Simulation summary

| formula | space group | system | observed | theory | remark | result |
|---|---|---|---|---|---|---|
| SrCu2Si2 | I4/mmm | - | - | DFT-r2SCAN | - | heat of formation -0.38 eV atom⁻¹ |
| Cs3SbO4 | Pmmn | - | - | DFT-r2SCAN | - | V/N 25.5 Å3/atom |
| zinc-doped GaSb containing 10 mol% GaAs, with a dopant concentration of 10^18.85 cm⁻³, after growth in 10^−1 bar of hydrogen at 400 °C and anion share 0.7 followed by annealing at 400 °C | - | - | - | VASP (PBEsol with hybrid band edges) | - | log₁₀ of the hole density in cm⁻³ 18.85; acceptor ionisation energy 0.0118 eV; decimal logarithm of the compensation charge density in cm⁻³ 12.92; supersaturation (μ − μ_sat) -0.377 eV |
| Li2PtAl | F-43m | (110) surface plane | - | DFT-PBE | - | surface energy 1.03 J/m2 |
| type-A epitaxial NiSi2 on 3 × 10²⁰ cm⁻³ doped Si with 1/3 phosphorus occupancy in plane 0 | - | - | - | Our DFT code (LDA) | - | electron injection barrier 0.123 eV; work of separation (WoS) 2.69 J/m2; depth of the electron chemical potential in the slab's own bands 0.00 eV; log10 of the p-type specific contact resistivity -8.76 Ω cm² |
| chalcopyrite AgAlSe2 | - | (101) surface plane | - | r2SCAN+rVV10 | - | χ (semilocal DFT) 4.15 eV; ionization energy (IE) calculated with a semilocal XC functional 5.93 eV |
| SrNiSi3 | I4mm | (112) surface plane, spin-restricted | - | DFT-r2SCAN | - | surface energy 0.99 J/m2 |
| Lu2MgTe4 | Fd-3m | - | - | DFT-HSE06 | - | calculated band gap Eg 1.36 eV |
| Cs4S7 | P1 | - | - | r2SCAN+rVV10 | - | crystallographic density Dx 3.38 g/cm3; E_compound − E_competing phases 22 meV/atom; cohesion energy 3.16 eV atom⁻¹ |
| GaN: GaN with 1 C added and 2 N removed, in charge state −1, structure 6dc5cc | - | - | - | DFT-r2SCAN | - | energy relative to the initial configuration -4.88 eV |
| antifluorite Li2S | - | - | volume = 15.62 Å³/atom (diffraction) | r2SCAN+rVV10 | - | V/N 15.2 Å3/atom |
| hexagonal 4H-SiC with Al at a doping level of 10^19.95 cm⁻³ (growth conditions: 2200 °C, anion share 1) | - | - | - | VASP (PBEsol with hybrid band edges) | in holes, at the solubility limit | log₁₀(doping limit/cm⁻³) 18.02 |
| MoCrAl2B2 | Amm2 | (001) surface, no spin | - | DFT-r2SCAN | - | surface energy 1.82 J/m2 |
| BiSI | P3m1 | - | BiSI (Pnma): volume = 29.62 Å³/atom (diffraction) | r2SCAN+rVV10 | - | V/N 32.7 Å3/atom |
| CaScGa2 | Pmmn | - | - | DFT-PBE | - | calculated band gap Eg 0.00 eV |
| Sm2PaPO4 | R-3m | - | - | DFT-r2SCAN | - | heat of formation -3.42 eV atom⁻¹ |
| CsNb3Bi2Sb3 | P63/mmc | (0001) surface plane | - | r2SCAN+rVV10 | - | surface energy 0.26 J/m2 |
| La2SmAl6 | P6/mmm | - | - | DFT-r2SCAN | 4f moments left out | magnetic moment 0.00 μB per atom |
| La2TbAl6 | C2/m | - | - | DFT-r2SCAN | - | crystallographic density Dx 4.75 g/cm3; E_compound − E_competing phases 49 meV/atom; DOS(EF) 0.43 per eV per atom |
| KCd2As2 | P-3m1 | - | - | DFT-r2SCAN | - | V/N 27.7 Å3/atom |
| Al4B6O15 | R3 | - | - | DD-r2SCANH | - | DD-r2SCANH minimum direct gap minus fundamental gap 0.19 eV |
| KLi3Nb4O8 | P-3m1 | - | - | DFT-r2SCAN | - | magnetic moment 0.00 μB per atom |
| ZnAl2Te4 | Pc | - | - | DFT-HSE06 | - | calculated band gap Eg 2.52 eV |
| PaAs | Fm-3m | - | - | DFT-r2SCAN | - | V/N 24.2 Å3/atom |
| 15% BP-alloyed BAs:Be (N_Be = 10^19 cm⁻³, T_growth = 800 °C, anion share = 0.5) | - | - | - | VASP (PBEsol) | - | log₁₀ of the hole density in cm⁻³ 19.00; decimal logarithm of the solubility in atoms per cubic centimetre 19.55; supersaturation (μ − μ_sat) -0.231 eV |
| TiRe4OsN2 | P-6m2 | no spin | - | DFT-r2SCAN | - | crystallographic density Dx 17.38 g/cm3; cohesion energy 7.09 eV atom⁻¹; DOS(EF) 0.404 per eV per atom |
| Au3Cd | I4/mmm | - | Au3Cd (P4/mmm): volume = 17.46 Å³/atom (diffraction) | DFT-PBE | - | V/N 18.5 Å3/atom |
| La3CuO5 | Pm | - | - | DFT-r2SCAN | - | magnetic moment 0.00 μB per atom |
| TlTeF5 | P21/m | - | - | DD-r2SCANH with spin-orbit coupling | - | calculated band gap Eg 7.93 eV |
| BeGaPTe | P3m1 | - | - | DFT-HSE06 | - | calculated band gap Eg 1.90 eV |
| CH2O2 | Pna21 | - | - | DD-r2SCANH | - | calculated band gap Eg 10.42 eV |
| Ca2AlF7 | C2/m | - | - | r2SCAN+rVV10 | - | magnetic moment 0.00 μB per atom |